DFT results

Task: estimate the HSE06+D3 result for Sb3O2F5 (space group P2/c).
Answer: calculated E<sub>g</sub> 4.96 eV

Task: estimate the r2SCAN+rVV10 result for intermetallic Ca<sub>6</sub>Zn<sub>23</sub> (space group Fm-3m).
Answer: average volume per atom 17.4 Å3/atom

Task: estimate the RPBE result for the (112) intermetallic UCoGa<sub>5</sub> surface (space group P4/mmm) (slab: large).
Answer: adsorption energy of atomic hydrogen at the GGA-RPBE level -0.13 eV, adsorption energy of atomic nitrogen at the GGA-RPBE level -0.97 eV and hydrogen adsorption energy minus nitrogen adsorption energy calculated with the RPBE functional 0.85 eV

Q: What does HSE06, as a correction to r2SCAN give for the (110) Ruddlesden-Popper SrNdCoO<sub>4</sub> surface (space group I4mm) (remark: about 0.6 eV less on a face of like energy; 4f levels left out)?
A: The depth of the HSE06 conduction band minimum below the vacuum level is 3.74 eV and the HSE06 ionization potential is 6.65 eV.

Task: estimate the r2SCAN+rVV10 result for wurtz-stannite Li<sub>2</sub>CdSnS<sub>4</sub>.
Answer: shear elastic modulus 16 GPa and Young's modulus (Y) 42 GPa

Q: What does HSE06+D3 give for BaGa<sub>2</sub>SiS<sub>6</sub> (space group P1)?
A: The ΔH<sub>f</sub> is -1.24 eV/atom.

Task: estimate the r2SCAN+rVV10 result for the copper niobium selenide Cu<sub>2</sub>Nb<sub>3</sub>Se<sub>6</sub> (space group Cmc2<sub>1</sub>).
Answer: shear elastic modulus 46 GPa and Young's modulus (Y) 116 GPa

Q: What does r2SCAN+rVV10 give for the strontium gallium oxide Sr<sub>2</sub>Ga<sub>2</sub>O<sub>5</sub> (space group Ima2)?
A: The average electron effective mass is 0.29 m₀.

Experiment gives LiF (Fm-3m) a density of 2.63 g/cm³ (theoretical density). Experiment gives LiF (NaCl type, Fm-3m) a cohesive energy of 4.42 eV per atom.
Task: estimate the r2SCAN result for zinc-blende lithium fluoride (space group F-43m).
Answer: crystallographic density D<sub>x</sub> 2.18 g cm⁻³, decomposition energy (negative if stable) 44 meV per atom and atomization energy per atom 4.36 eV/atom

Q: What does r2SCAN+U give for a (010)-oriented surface of copper niobium oxide Cu<sub>3</sub>Nb<sub>2</sub>O<sub>8</sub> (space group P-1)?
A: The E<sub>surf</sub> is 1.00 J/m^2.

Q: What does HSE06+D3 give for the indium bismuth phosphide In<sub>2</sub>BiP (space group I-42d)?
A: The average volume per atom is 29.9 Å3/atom.

Task: estimate the the study of doping limits (r2SCAN, against HSE06's band edges) result for the mercury gallium oxide HgGa<sub>2</sub>O<sub>4</sub> (space group Fd-3m).
Answer: n-type Fermi-level pinning position below the conduction band edge -0.45 eV and lowest Fermi level attainable by p-type doping, referenced to the VBM 2.40 eV

Q: What does HSEsol give for Cu12Nb4Te15Se (space group R3m)?
A: The calculated E<sub>g</sub> is 1.51 eV.

Q: What does r2SCAN+rVV10 give for the strontium gallium germanide Sr<sub>2</sub>Ga<sub>7</sub>Ge (space group P4mm)?
A: The shear elastic modulus is 30 GPa and the Young's modulus (Y) is 78 GPa.

Task: estimate the r2SCAN result for a (100)-oriented surface of tantalum nickel boride Ta<sub>4</sub>NiB (space group P4/mcc) (non-spin-polarized).
Answer: E<sub>surf</sub> 2.88 J/m^2

In experiments on ZnGa2Se4 (defect stannite, I-42m), the bulk modulus is 47 GPa (powder, 300 K, high-pressure X-ray diffraction).
Task: estimate the r2SCAN result for defect chalcopyrite zinc gallium selenide (space group I-4).
Answer: K<sub>0</sub> 44 GPa

Q: What does r2SCAN give for HfTiTa2B4 (space group Pmm2)?
A: The crystallographic density D<sub>x</sub> is 11.44 g cm⁻³, the decomposition energy (negative if stable) is 27 meV per atom, the atomization energy per atom is 7.32 eV/atom and the DOS(E<sub>F</sub>) is 0.41 per eV per atom.

Task: estimate the PBEsol result for a (101)-oriented surface of titanium silicide Ti<sub>2</sub>Si (space group I4/mcm).
Answer: work function Φ 3.67 eV

Task: estimate the r2SCAN result for CaIrSn (space group Pnma).
Answer: average volume per atom 21.9 Å3/atom

Q: What does GW (G0W0 from r2SCAN) give for Na<sub>2</sub>Te<sub>2</sub>O<sub>5</sub> (sodium ditellurite) (space group C2/c) (start: r²SCAN)?
A: The calculated E<sub>g</sub> is 4.98 eV.

Task: estimate the r2SCAN result for the platinum gallium oxide PtGaO<sub>4</sub> (space group Cmmm).
Answer: K<sub>0</sub> 213 GPa

Q: What does r2SCAN give for the (121) surface of InGaGeS (space group I212121)?
A: The E<sub>surf</sub> is 0.57 J/m^2.

Q: What does HSE06+D3 give for PbSbO<sub>2</sub>I (space group I4mm)?
A: The average volume per atom is 20.3 Å3/atom.

Q: What does DD-RSH-CAM with spin-orbit coupling give for Na<sub>3</sub>GeTe<sub>3</sub> (space group C2/c)?
A: The calculated E<sub>g</sub> is 2.29 eV.